With optB88-vdW, we obtain for Zr₄V₂C₃ in P31m (keeping the Nb₄V₂C₃ lattice) a density of states within about 0.2 eV of the Fermi level of 0.738 states/eV per atom.

Calculations on TaN in P-62m (at 6 GPa) with hybrid DFT (HSE06) yield a density of states within about 0.2 eV of the Fermi level of 0.065 states/eV per atom.

With rVV10, we obtain for 2H-WSe₂ (biaxially strained by +3% in the (0001) plane) a volume of 22.5 Å³ per atom. When unstrained WSe2 (P63/mmc) is measured, the volume is 20.26 Å³/atom (diffraction).

Calculations on Nb₂NiSi₂ in Immm with DFT (r2SCAN) yield a volume of 14.1 Å³ per atom.

With RS-DDH, we obtain for Zn₂CdHgS₃Se in Pm (biaxially strained by -2.4% in the (001) plane) a computed band gap of 1.62 eV.

With DFT (r2SCAN), we obtain for La₂Fe₂Al₂C in C2/m (ε_biax = +1.6% in the (001) plane, all other strains zero) a mean distance to the nearest neighbour of 2.239 Å, a shortest distance from Al to its first shell of neighbours of 2.405 Å and a longest distance from Al to its first shell of neighbours of 2.416 Å.

With DFT (r2SCAN), we obtain for Na2PbI4 in Cmmm (+1.2% biaxial strain in the (001) plane) (remark: without LO-TO splitting) a top optical phonon of 152 cm⁻¹.

With DFT (r2SCAN), we obtain for TiMo₂AlC₂ MAX phase a computed band gap of 0.00 eV.

Calculations on MgSn₂Se₂Te in P3m1 with BEEF-vdW yield a computed band gap of 0.15 eV.

Calculations on ordered ZnSe₀.₅Te₀.₅ in P4/mmm with PET-OMat-S (machine-learned potential) (remark: without LO-TO splitting) yield a top optical phonon of 151 cm⁻¹.

With rSCAN, we obtain for Al₃PAs₂ in P3m1 (remark: doubtful: it includes the strain energy of another functional's geometry) an energy of formation of -0.68 eV per atom.

With PET-OMat-S (machine-learned potential), we obtain for RhPdZnAl in P4mm a lowest optical phonon at the zone centre (negative if imaginary) of 117.2 cm⁻¹.